NbScSe8Sr4 [C2/m], under 6 GPa pressure by PET-OMAD-S (machine-learned potential) -> volume 25.3 Å³/atom
ordered InAs0.25P0.75 [P-43m] by r²SCAN -> volume 26.4 Å³/atom
Al10Ba10BiIn [Pmm2], (001)-plane biaxial strain: +1.6% by r²SCAN -> volume 33.7 Å³/atom
scandium orthoaluminate (ScAlO3) [R3c], (0001)-plane biaxial strain: +1.6% by PBEsol -> volume 10.0 Å³/atom [experiment: unstrained ScAlO3 (Pnma): volume = 9.30 Å³/atom (diffraction)]